## GaIr<sub>7</sub> (space group Fm-3m), point defect Zn<sub>Ga</sub>, sublattice concentration 1/4
DFT-LDA results
substitution energy: 0.33 eV

## rhombohedral Sb2Te3 (space group R-3m), Bi substituting for Sb, 1 in 14
DFT-LDA results
remark: doubtful: it includes the strain energy of another functional's geometry
substitution energy: -0.21 eV

## AuP<sub>4</sub>Sn<sub>5</sub> (space group I4/mmm)
r2SCAN meta-GGA results
C33: 166.7 GPa
C44: 22.74 GPa
VRH Poisson's ratio: 0.293
polycrystalline longitudinal elastic wave velocity v<sub>l</sub>: 4.309 km s⁻¹
polycrystalline shear wave velocity: 2.333 km s⁻¹
elastic Debye temperature θ<sub>D</sub>: 277.7 K

## AlAu<sub>6</sub>Ba<sub>2</sub>Mg (10-10) (space group R-3m), 7.9 Å slab
DFT-LDA results
work function φ: 3.97 eV

## Rh<sub>2</sub>YZn<sub>3</sub> (space group P6/mmm), point defect Ag<sub>Rh</sub>, sublattice concentration 1/12
HSE06 hybrid DFT results
DOS within ~0.4 eV of E<sub>F</sub>: 0.408 states/eV per atom

## As<sub>4</sub>CoFe (space group P2/m), point defect Si<sub>As</sub> (next to 1 As, 2 Co and 1 Fe), sublattice concentration 1/16
r2SCAN meta-GGA results
remark: doubtful: the average over energy may be far from the value at the Fermi level itself, and can even change the other way
DOS within ~0.4 eV of E<sub>F</sub>: 0.196 states/eV per atom

## PtSe<sub>10</sub>Sn<sub>4</sub> (space group P-3m1), point defect Vac<sub>Sn</sub><sup>0</sup> (site 1 of 2), 45-atom cell, chemical potentials of the pure elements
rVV10 results
E<sub>f</sub>: 3.49 eV

## AuCuPd<sub>7</sub> (space group Cm)
EAM (force field) results
bulk modulus: 182 GPa

## AgMg<sub>6</sub>Rh (space group I4/mmm), point defect Rh<sub>Mg</sub><sup>0</sup> (13-fold site), calculated in a cell of 72 atoms
HSE06 hybrid DFT results
DOS within ~0.4 eV of E<sub>F</sub>: 0.307 states/eV per atom

## Y2C (space group P-3m1), (11-20) surface, 7.1 Å film
GGA-PBEsol results
work function φ: 2.78 eV
measured: Y2C (R-3m): work function = 2.9 eV (polycrystal, photoelectron spectroscopy)

## GaS<sub>8</sub>Ti<sub>2</sub>V<sub>2</sub> (110) (space group Imm2), 9.7 Å slab
HISS results
valence band maximum below the vacuum level: 6.35 eV

## SnTi<sub>2</sub>Zn (space group P4/mmm), point defect Sb<sub>Sn</sub>, sublattice concentration 1/8
SevenNet-0 (machine-learned potential) results
substitution energy: -0.16 eV

## CsTlTeSe2 (space group C2/m), (010) surface, 10.7 Å film
HSE06 hybrid DFT results
valence band maximum below the vacuum level: 4.25 eV

## Mo<sub>3</sub>Ti (110) (space group Fm-3m), 8.8 Å slab
GGA-PBEsol results
work function φ: 4.53 eV

## AlSr<sub>3</sub>Zn<sub>3</sub> (space group P-1)
r2SCAN meta-GGA results
DOS within ~0.4 eV of E<sub>F</sub>: 0.652 states/eV per atom

## Hf<sub>2</sub>O<sub>6</sub>PbSr (space group Amm2)
SG4 results
calculated maximum bandgap in the neighbourhood of the Fermi energy: 3.385 eV
calculated energy of the lowest unoccupied state relative to the highest occupied state: 3.385 eV

## Hf<sub>2</sub>Nb<sub>2</sub>Zn (110) (space group I4/mmm), 7.0 Å slab
r2SCAN meta-GGA results
DOS within ~0.2 eV of E<sub>F</sub>: 0.980 states/eV per atom

## Pd<sub>7</sub>V (100) (space group I4/mmm), 9.7 Å slab
r2SCAN meta-GGA results
remark: doubtful
surface energy per unit area: 1.77 J/m2

## LaMg<sub>9</sub>Sc<sub>2</sub> (space group C2/m), point defect Zr<sub>Sc</sub>, sublattice concentration 1/6
GGA-PBEsol results
DOS within ~0.4 eV of E<sub>F</sub>: 0.922 states/eV per atom

## Co<sub>6</sub>NiTi (space group Fm-3m)
EAM (force field) results
V/N: 11.9 A^3/atom

## As<sub>2</sub>Cs<sub>3</sub>Li<sub>3</sub> (space group R-3m), point defect Vac<sub>Li</sub><sup>0</sup>, calculated in a cell of 32 atoms
DSH results
cell spin magnetic moment: 1 μB
largest single-site spin moment (m<sub>max</sub>): 0.225 μB

## Si<sub>2</sub>Ta<sub>3</sub> (space group P4/mbm), point defect Ta<sub>Si</sub><sup>0</sup>, Si-rich limit, 30-atom supercell
SevenNet-l3i5 (machine-learned potential) results
E<sub>f</sub>: 3.65 eV

## Cu2Ge (space group P4/nmm)
GGA-PBEsol results
DOS within ~0.4 eV of E<sub>F</sub>: 0.333 states/eV per atom

## MnP<sub>2</sub>Ti<sub>6</sub> (space group P-62m)
GGA-PBEsol results
DOS within ~0.2 eV of E<sub>F</sub>: 1.137 states/eV per atom
VRH shear modulus G: 73.43 GPa
Young's modulus (Voigt–Reuss–Hill average): 191.2 GPa
C11: 263.7 GPa
C12: 122.9 GPa
C13: 117.7 GPa

## PdV (space group P4/nmm)
MEAM (force field) results
remark: doubtful: it relaxed to a cell whose proportions differ from the given one's by over 8%
V/N: 14.4 A^3/atom

## Rb2CuAuCl6 (space group I4/mmm)
LC-ωPBE results
onset energy of strong light absorption (abs. coeff. 10/μm): 5.560 eV
optical reflectivity at a wavelength of 589 nm: 12.85 %
index of refraction at 589 nm: 2.118
absorption index k at 589 nm: 0.000
index of refraction at 193 nm: 2.784
absorption index k at 193 nm: 2.469

## TiW2Mn (space group P4/nmm), (100) surface, 8.6 Å film
r2SCAN meta-GGA results
remark: doubtful: a missing or small moment may come from starting with too little spin, or none
surface energy per unit area: 3.10 J/m2

## Ag<sub>2</sub>SnTe<sub>3</sub> (010) (space group Fdd2), 6.8 Å slab
PBEsol+D3(BJ) results
work function φ: 4.89 eV

## MgPbSe<sub>2</sub> (100) (space group C2/m), 4.0 Å slab
HSE06 hybrid DFT results
calculated E<sub>gap</sub>: 2.84 eV

## Cs<sub>2</sub>Cu<sub>3</sub>F<sub>12</sub>Hf (space group R-3m)
PBEsol+DMFT results
remark: not the ground state
long-time d-shell moment in the paramagnet (maximum over sites): 0.970 μB
largest instantaneous d-electron local moment: 0.987 μB

## As<sub>2</sub>Sc<sub>3</sub> (010) (space group Pnma), 3.9 Å slab
HISS results
calculated E<sub>gap</sub>: 0.00 eV

## GeNiPd (space group P4/nmm), point defect Pd<sub>Ni</sub><sup>0</sup>, 24-atom cell, chemical potentials of the pure elements
GGA-PBEsol results
E<sub>f</sub>: 0.15 eV